First-principles data

compound, symmetry, case, functional, remark, result, observed
lead(II) oxide, "P4/nmm, tetragonal", "two-dimensional (2D) nanosheet, 2-layer", LDA, -, theoretical band gap E_g 1.80 eV, "PbO (P4/nmm): band gap 1.94 eV (an indirect gap, at 300 K, by optical absorption, on a single crystal)"
Ta3NbC4, Cmmm, -, r²SCAN+SOC, -, "near-Fermi-level density of states (DOS, window half-width ≈ 0.4 eV) 0.313 states/eV per atom", -
TaNbO5(010), "Cm, monoclinic", 3.8 Å thick film, AM05, doubtful: it includes the strain energy of another functional's geometry, specific surface energy 0.58 J/m^2, -
In3NAsSb, "P3m1, trigonal", "Se-on-As substitution (SeAs), on 1 of 4 sublattice sites", LDA, doubtful: it includes the strain energy of another functional's geometry, substitutional energy -0.43 eV, -
CdI2-type H2ZnO2, -, "two-dimensional (2D) nanosheet, 1L", r²SCAN+D3(BJ), -, thickness d from the bottommost to the topmost atom 3.975 Å; a 3.166 Å, -
LiInAsCl, R3m, "(11-20) surface, 8.4 Å film", PBEsol, -, specific surface energy 0.42 J/m^2, -
GeSi3, "Imm2, orthorhombic", -, revPBE, -, theoretical lowest direct bandgap 0.643 eV, -
InGaSe2, -, "Zn-on-In substitution (ZnIn) in a sheet, on 1 of 8 sublattice sites", PBEsol, -, substitutional energy 0.71 eV, -
TiMoSi2, -, "(100) surface slab, around 8 Å in thickness, indices relative to the ordered structure's axes, outermost Ti exchanged for Zr", PBE, -, "near-Fermi-level density of states (DOS, window half-width ≈ 0.2 eV) 0.630 states/eV per atom", -
SnSi3O8, "Immm, orthorhombic", "neutral vacancy on the Si sublattice (VSi) (site 1 of 2), 48-atom cell, chemical potentials of the pure elements", r²SCAN+D3(BJ), -, defect formation energy 14.11 eV, -
Cs2YAgF6(110), "Fm-3m, cubic", 6.6 Å thick film, PBE, -, IP 6.01 eV, -
Mn3Co3S2O4, "C2/m, monoclinic", -, PBE, doubtful: it includes the strain energy of another functional's geometry, E_f -0.62 eV per atom, -
fcc gold, -, -, PBE, -, "near-Fermi-level density of states (DOS, window half-width ≈ 0.2 eV) 0.280 states/eV per atom; mean magnitude of the group velocity on the Fermi surface 13.57 10⁵ m/s", -
Th2S3-type Ti2O3, Pnma, "(100) surface, 15.8 Å film", PBE, -, electron work function 4.66 eV, "Ti2O3 (R-3c): work function 3.9 eV (single crystal, (10-12) face, UHV cleaved)"
ScInN2(110), "P4/mmm, tetragonal", 9.1 Å thick film, SCAN, -, electron affinity χ 3.67 eV, -
epsilon-Ag3Sn, -, -, LDA, -, cell volume per atom 17.8 Å³ per atom, volume 18.49 Å³/atom (diffraction)
hcp Mg, P63/mmc, -, PBEsol, -, a 3.178 Å; lattice constant c 5.146 Å; ρ_calc 1.793 g/cm^3; average nearest-neighbour interatomic distance 3.160 Å; average distance between Mg and its 12 nearest neighbours 3.169 Å, "a = 3.209, c = 5.209 Å (hcp), density 1.738 g/cm³ (hcp, 293 K)"
BiSbSeTe2, "Pm, monoclinic", -, PBE+D3(BJ), -, a 7.338 Å; b-axis length 4.235 Å; lattice constant c 10.17 Å; ρ_calc 7.200 g/cm^3; average nearest-neighbour interatomic distance 2.961 Å; angle between the a and c axes of the conventional cell 104.0 °, -
Si2CN4(100), "Aea2, orthorhombic", 11.0 Å thick film, non-SCC DFTB (tight binding), -, specific surface energy 0.61 J/m^2, -
ThSiO4, I41/amd, "neutral Th vacancy, 36-atom cell", r²SCAN, -, theoretical widest DOS gap near the Fermi level E_F 4.322 eV; theoretical HOMO-LUMO gap 0.291 eV, -
PtAu, "P4/mmm, tetragonal", -, r²SCAN+D3(BJ), -, "near-Fermi-level density of states (DOS, window half-width ≈ 0.4 eV) 0.700 states/eV per atom", -
PbCdSe2(100), "Pmn21, orthorhombic", 8.1 Å thick film, PBE, doubtful: it includes the strain energy of another functional's geometry, specific surface energy 0.18 J/m^2, -
LiAg3Pd2H4(010), "Amm2, orthorhombic", 9.2 Å thick film, r²SCAN, -, electron work function 4.46 eV, -
α-bismuth telluride, -, "two-dimensional (2D) nanosheet, 2-layer", HSE06@PBE, -, theoretical lowest direct bandgap 0.980 eV, bulk Bi2Te3 (R-3m): smallest direct gap 0.18 eV
Ta2ZrN3(10-10), "P-62m, hexagonal", 9.2 Å thick film, optB88-vdW, -, "near-Fermi-level density of states (DOS, window half-width ≈ 0.2 eV) 0.376 states/eV per atom", -
aluminum, -, "(311) surface slab, thickness ≈ 11 Å", RPBE, -, electron work function 4.00 eV, -
Ge2Si3, C2/m, "(001) surface, 10.7 Å film, hydrogen-capped", LDA, -, electron affinity χ 3.83 eV, -
TaWMoP3, "P3m1, trigonal", -, PBEsol, -, cell volume per atom 14.6 Å³ per atom, -
WAlN2(11-20), "P3m1, trigonal", 4.5 Å thick film, PBEsol, -, electron work function 3.46 eV, -
YSc2N3(10-10), "P-3m1, trigonal", 11.2 Å thick film, PET-OMat-S (machine-learned potential), -, specific surface energy 2.64 J/m^2, -
InGa2Sb3(100), "I-4m2, tetragonal", 8.9 Å thick film, PBEsol+D3(BJ), -, theoretical lowest direct bandgap 0.570 eV, -
GaAlN2, "Pmn21, orthorhombic", "Si-on-Ga substitution (SiGa), on 1 of 8 sublattice sites", PET-MAD-S 1.6 (machine-learned potential), -, substitutional energy -1.58 eV, -